crystal & space group & system & lab value & theory & remark & result \\
\hline
TlSrF$_5$ & No. 123 & - & - & DFT-r2SCAN & - & volume 13 Å³/atom \\
Ba$_2$AsI$_2$ & No. 12 & - & - & r²SCAN+rVV10 & - & density 4.71 g/cm³; energy above competing phases 32 meV/atom; cohesive energy 3.83 eV/atom \\
CdUO$_4$ & No. 65 & - & - & DFT-r2SCAN & - & density 8.05 g/cm³; energy above competing phases -61 meV/atom; cohesive energy 5.64 eV/atom \\
AgVO$_3$ & No. 155 & - & - & DFT-PBE & - & computed band gap 2.2 eV \\
NaMn2AlTe4 & I-42m & - & - & r²SCAN+rVV10 & - & volume 32 Å³/atom \\
LaPtB & P213 & - & - & DFT-r2SCAN & - & volume 18 Å³/atom \\
Sr$_2$XeO$_6$ & No. 14 & - & - & DFT-PBE & - & density 4.57 g/cm³; energy above competing phases 237 meV/atom; cohesive energy 3.45 eV/atom \\
Li7Co2F11 & P-1 & - & - & r²SCAN+rVV10 & - & density 3.32 g/cm³; energy above competing phases 51 meV/atom; cohesive energy 4.42 eV/atom \\
Re$_2$Ga & No. 139 & - & - & DFT-PBE & - & net magnetic moment 0.0 μB/atom \\
Fe$_3$CrO$_6$ & No. 8 & - & - & r²SCAN+U & - & largest atomic moment 3.90 μB \\
IrSbI & No. 14 & - & - & DFT-r2SCAN & - & formation energy 0.0 eV/atom \\
Rb$_2$Hg$_2$PdCl$_8$ & No. 12 & - & - & DFT-PBE & - & formation energy -1.1 eV/atom \\
KMo$_2$F$_6$ & No. 119 & - & - & r²SCAN+U & - & net magnetic moment 0.0 μB/atom \\
orthorhombic ZnSnN$_2$ & No. 33 & - & - & DFT-r2SCAN & - & net magnetic moment 0.0 μB/atom \\
UTaN2 & Pnma & - & - & DFT-r2SCAN & - & bulk modulus 252 GPa \\
Cs$_3$CuO$_3$ & No. 12 & - & - & r²SCAN+rVV10 & the magnetic order is undecided & net magnetic moment 0.3 μB/atom \\
NbWC$_2$ & No. 187 & - & - & DFT-PBE & - & bulk modulus 321 GPa \\
Co1 Cr1 Mg1 O4 & Imma, no. 74 & - & - & r²SCAN+U & - & volume 10 Å³/atom \\
ZrN$_2$ & No. 140 & - & - & DFT-r2SCAN & - & bulk modulus 275 GPa \\
HfVMo & No. 74 & - & - & DFT-PBE & - & formation energy -0.1 eV/atom \\
Cr$_5$ReB$_3$ & No. 46 & - & - & DFT-r2SCAN & - & net magnetic moment 0.0 μB/atom \\
Rb2Pd5O10 & C2/m & no spin & - & DFT-r2SCAN & - & formation energy -0.7 eV/atom \\
CuBr & No. 194 & - & - & DFT-r2SCAN & - & net magnetic moment 0.0 μB/atom \\
LaPCl & No. 14 & - & - & DD-r²SCANH with spin-orbit coupling & - & excess of the least direct gap over the band gap by DD-r2SCANH 0.51 eV \\
Sc$_3$CoSi$_3$ & No. 12 & - & - & DFT-r2SCAN & - & volume 17 Å³/atom \\
KIrGe$_3$ & No. 107 & - & - & DFT-r2SCAN & - & density of Ge p states at the Fermi level 0.285 per eV per atom of any kind \\
Li$_3$BiO$_3$ & No. 148 & - & Li3BiO3 (P-1): volume = 12.51 Å³/atom (diffraction) & DFT-r2SCAN & - & volume 13 Å³/atom \\
Rb$_3$Mn$_2$Br$_7$ & No. 139 & - & - & DFT-r2SCAN & - & volume 33 Å³/atom \\
L12 Co$_3$Pd & - & - & - & DFT-r2SCAN & - & formation energy 0.0 eV/atom \\
MnAs2O6 & P42/mnm & - & - & r²SCAN+U & - & volume 10 Å³/atom \\
LaAlGe & No. 109 & - & - & DFT-r2SCAN & - & density 5.60 g/cm³; energy above competing phases -65 meV/atom; cohesive energy 4.60 eV/atom; states at Fermi level 0.12 per eV per atom \\
Pb$_3$Mg$_3$(TeO$_6$)(PO$_4$)$_2$ & No. 150 & - & - & r²SCAN+rVV10 & - & net magnetic moment 0.0 μB/atom \\